First-principles data

[revPBE+D3(BJ)] GeSi3O8 (C2/m), -0.5% biaxial strain in the (100) plane: calculated direct band gap = 3.827 eV
[r2SCAN] orthorhombic AuN3Si2 (Cmc21), -1.2% (100) biaxial strain: calculated direct band gap = 2.036 eV
[HSE06@PBE] LaTaO4 (P-4m2), on the lattice of YTaO4: calculated direct band gap = 3.822 eV
[HSE06+D3(BJ)] Zn3InAlO6 (R3m), +2% uniaxial strain along [0001]: calculated direct band gap = 2.989 eV
[LDA+U] tetragonal AuKO8Re2 (I-4): calculated direct band gap = 1.362 eV
[r2SCAN] monoclinic GeN2OSi (P21), +1.5% (100) biaxial strain: calculated direct band gap = 4.255 eV
[HSE06@PBE] monoclinic O2Zr (P21/c), +1.5% (001) biaxial strain: calculated direct band gap = 5.579 eV; vs expt.: unstrained O2Zr (monoclinic, P21/c): smallest direct gap 5.3 eV (electron energy loss spectroscopy)
[HSE06] rhombohedral ordered Cd0.5Hg0.5Se (R3m): calculated direct band gap = 0.585 eV
[SCAN] cubic AlBaLaO6Ti (F-43m): calculated direct band gap = 3.246 eV
[B3LYP] tetragonal KNb2O6Rb (P4/mmm): calculated direct band gap = 3.193 eV
[HSE06@PBE] wadsleyite (Mg2SiO4) (Imma), +1% uniaxial strain along [001]: calculated direct band gap = 6.600 eV; vs expt.: unstrained Mg2SiO4 (forsterite, olivine, Pnma): band gap 8.8 eV (approximate)
[HSE06@PBE] rhombohedral KS2Y (R-3m), same cell size and shape as KBiS2: calculated direct band gap = 4.242 eV
[HSE06@PBE] trigonal ordered Ga0.5Al0.5N (P3m1), +1.5% biaxial strain parallel to (0001), zero out-of-plane strain: calculated direct band gap = 3.764 eV
[r²SCAN+SOC] trigonal Ca3SiTe (P3m1), same cell size and shape as Ca3SiSe: calculated direct band gap = 1.000 eV
[RPBE+D3] monoclinic ordered Ge0.5Si0.5O2 (P21), uniaxial [001] strain of +0.8%: calculated direct band gap = 4.314 eV
[PBEsol] Mg2SnGeO6 (Cm), -1.6% biaxial strain in the (100) plane: calculated direct band gap = 0.636 eV